{"formula": "ε-TiO", "xc": "r²SCAN", "volume [Å³ per atom]": 10.3, "experiment": "TiO (Fm-3m): volume = 9.89 Å³/atom (diffraction)"}
{"formula": "Sc₁₁Mg₉Rh₄", "sg": "Cmmm", "xc": "r²SCAN", "ΔEf [eV per atom]": -0.38}
{"formula": "Ba₃ZnO₄", "sg": "R-3c", "xc": "r²SCAN", "shear elastic modulus [GPa]": 34, "modulus of elasticity in tension [GPa]": 89}
{"formula": "SrLa₂Ga₆", "sg": "P6/mmm", "case": "(30-32) face", "xc": "r²SCAN", "surface energy per unit area [J/m²]": 1.08}
{"formula": "Ag₂CdGeTe₃Se", "sg": "Cm", "case": "(001) face", "xc": "r2SCAN+rVV10", "remark": "may be polar", "surface energy per unit area [J/m²]": 0.59}
{"formula": "Mg2VN3", "sg": "Cmc21", "xc": "HSE", "theoretical direct band gap [eV]": 3.43}
{"formula": "Cs₂AgTaTe₄", "sg": "Fddd", "xc": "HSE", "theoretical direct band gap [eV]": 2.34}
{"formula": "B1 MgS", "xc": "strained cells' levels (r2SCAN, without spin-orbit coupling)", "electron deformation potential [eV]": 2.8}
{"formula": "MnSn₄", "sg": "I4/mmm", "xc": "r2SCAN+rVV10, for the best-conducting or the mean polarisation", "lowest plasmon energy ħω_p (highest-conductivity or averaged polarization) [eV]": 13.87}
{"formula": "Ti2MoCu", "sg": "P4/mmm", "xc": "r²SCAN", "shear elastic modulus [GPa]": 39, "modulus of elasticity in tension [GPa]": 107}
{"formula": "Ti₈O₂N₃", "sg": "R-3m", "xc": "r²SCAN", "ΔEf [eV per atom]": -1.80}
{"formula": "BaZnO2", "sg": "P3121", "xc": "a thermal average over PBEsol's bands (fitted to HSE06's)", "electron conductivity mass m*c from the HSE06 band structure [mₑ]": 0.398}
{"formula": "Sb₃Te", "sg": "Cmcm", "case": "(021) face", "xc": "r2SCAN+rVV10", "surface energy per unit area [J/m²]": 0.33}
{"formula": "Ag2InGaS4", "sg": "I-4", "case": "temperature: 300, mass of: Ag, mass: 63.5", "xc": "Boltzmann equation in r2SCAN, with Ag's mass set to 63.5", "κl,avg (300 K, BTE, r2SCAN, mass of one element modified) [W/(m·K)]": 1.14, "phonon thermal conductivity κph in the highest-κ direction at 300 K, from the Boltzmann equation with r2SCAN and a modified mass for one element [W/(m·K)]": 1.15, "lattice thermal conductivity along the least conductive direction at 300 K (BTE, r2SCAN, one element's atomic mass modified) [W/(m·K)]": 1.12, "lattice thermal conductivity anisotropy κ_max/κ_min at 300 K with one element's mass changed (BTE, r2SCAN)": 1.03, "κ_lat (avg., isotopically pure, 300 K, r2SCAN-BTE, mass of one element modified) [W/(m·K)]": 1.14, "r²SCAN BTE mode-averaged phonon linewidth normalized by frequency at 300 K with mass substitution on one element [%]": 4.68}
{"formula": "alpha-AgSbS2", "sg": "C2/c", "xc": "DD-RSH-CAM with spin-orbit coupling", "offset of the lowest direct gap above the band gap calculated with DD-RSH-CAM [eV]": 0.19}
{"formula": "ScFe₆Al₆", "sg": "Immm", "xc": "r²SCAN", "theoretical band gap [eV]": 0.00}
{"formula": "Al2BiAs", "sg": "I-42d", "case": "temperature: 300, mass of: Bi, mass: 121.8", "xc": "Boltzmann equation in r2SCAN+rVV10, with Bi's mass set to 121.8", "wave-like tunneling fraction of the lattice thermal conductivity at 300 K from the Boltzmann transport equation in r2SCAN with the mass of one element altered [%]": 0.55, "four-phonon scattering fraction for heat-carrying modes at 300 K from the Boltzmann transport equation with r2SCAN and an altered atomic mass for one element [%]": 14.8, "phonon MFP at 50% κL accumulation at 300 K from the r2SCAN BTE with the atomic mass of one element modified [nm]": 354.1, "BTE-calculated LTC along the a axis at 300 K using r2SCAN with one element assigned a different mass [W/(m·K)]": 29.11, "κL along b at 300 K (r2SCAN, phonon BTE, modified mass for one element) [W/(m·K)]": 29.11, "κph ∥ c (300 K, phonon BTE, DFT-r2SCAN, modified mass for one element) [W/(m·K)]": 25.30}
{"formula": "La₂Pd₂O₅", "sg": "P4₂/m", "xc": "r²SCAN", "κph,a (300 K, r2SCAN BTE) [W/(m·K)]": 7.43, "r2SCAN lattice thermal conductivity κL in the b direction at 300 K from the phonon Boltzmann equation [W/(m·K)]": 7.43, "c-axis lattice thermal conductivity at 300 K from the Boltzmann transport equation with r2SCAN [W/(m·K)]": 10.37, "phonon MFP at 50% of cumulative κL at 300 K from the Boltzmann transport equation with r2SCAN [nm]": 82.3, "isotope-pure κph at T = 300 K, averaged over directions (BTE, r2SCAN) [W/(m·K)]": 8.55, "Γ_4ph/Γ_total of heat-carrying phonons at 300 K (r2SCAN, BTE) [%]": 3.5}
{"formula": "Zn₃Al₂O₆", "sg": "R3m", "xc": "Boltzmann equation in r2SCAN", "off-diagonal share of κ_lat at 300 K with the r2SCAN meta-GGA [%]": 2.54, "highest-to-lowest directional ratio of lattice thermal conductivity κl at 300 K obtained by solving the BTE with r2SCAN force constants": 1.81, "lowest directional κL at 300 K (r2SCAN, phonon BTE) [W/(m·K)]": 8.91, "mean relative phonon linewidth at 300 K (r2SCAN) [%]": 1.9, "isotropic average of the lattice thermal conductivity tensor at 300 K (Boltzmann transport, r2SCAN meta-GGA) [W/(m·K)]": 13.70}
{"formula": "Hf₃GeN", "sg": "Cmcm", "xc": "r²SCAN", "bulk modulus K [GPa]": 181}
{"formula": "Mg6Cd3Tl", "sg": "P21/m", "xc": "r2SCAN, from the Fermi surface", "average Drude plasma frequency [eV]": 5.11}
{"formula": "Cs₃O", "sg": "P6₃/mcm", "xc": "r²SCAN", "principal EFG component Vzz at O [10²¹ V/m²]": -1.52, "O quadrupolar asymmetry parameter ηQ": 0.00, "¹⁷O quadrupolar coupling constant [MHz]": 0.94}
{"formula": "monoclinic LaVO₄", "xc": "HSE", "theoretical direct band gap [eV]": 5.25}
{"formula": "CaPo", "sg": "Fm-3m", "case": "temperature: 300, bands: hse06, carriers: holes, doping: 19", "xc": "AMSET without the carriers' screening of phonons (r2SCAN's bands fitted to HSE06's, with spin-orbit coupling)", "S (AMSET, p = 10¹⁹ cm⁻³, T = 300 K) [μV K⁻¹]": 205, "peak thermoelectric power factor (PF) for holes calculated with AMSET at 300 K [μW/(cm K²)]": 4.3, "peak thermoelectric power factor (PF) for holes along the most favorable axis calculated with AMSET at 300 K [μW/(cm K²)]": 4.3, "ratio of the maximum p-type power factor along the best axis to the worst-axis power factor at the same carrier concentration (AMSET, 300 K)": 1.0, "dimensionless figure of merit at 300 K, optimized over hole concentration, for an assumed phonon thermal conductivity": 0.11}
{"formula": "wurtsalt ZnZrN₂", "xc": "an optimally tuned hybrid with spin-orbit coupling", "theoretical band gap [eV]": 3.13}
{"formula": "beta′-MoO₃", "xc": "r2SCAN+U", "r2SCAN+U BTE 4ph share of heat-carrying phonon scattering at T = 300 K [%]": 9.8}
{"formula": "MgPdBi", "sg": "F-43m", "xc": "r2SCAN+rVV10", "total magnetic moment per atom [Bohr magnetons per atom]": 0.00}
{"formula": "TbHBr₂", "sg": "P6₃/mmc", "xc": "PBEsol, with the gap widened to HSE06's", "remark": "4f levels left out", "optical dielectric constant ε∞ with the gap opened to match HSE06": 3.9, "ε_static (Eg widened to the HSE06 value)": 6.5}
{"formula": "CuInTe2", "sg": "I-42d", "xc": "r²SCAN", "ρ [g/cm³]": 5.94, "signed distance to the hull of all other phases (positive above) [meV/atom]": -34, "cohesive energy per atom [eV per atom]": 3.07, "experiment": "density = 6.02 g/cm³ (298 K), cohesive energy = 2.78 eV per atom (heat of atomization)"}
{"formula": "Nb4N5", "sg": "I4/m", "xc": "r2SCAN, Reuss's bound at 300 K", "r2SCAN Reuss-averaged bulk modulus at 300 K [GPa]": 276.0}
{"formula": "Tl₄SnSe₄", "sg": "P2₁/c", "xc": "HSE", "theoretical band gap [eV]": 1.65, "experiment": "band gap = 1.5 eV"}
{"formula": "YAu2Si2", "sg": "I4/mmm", "xc": "GGA-PBEsol", "shear elastic modulus [GPa]": 50, "modulus of elasticity in tension [GPa]": 132}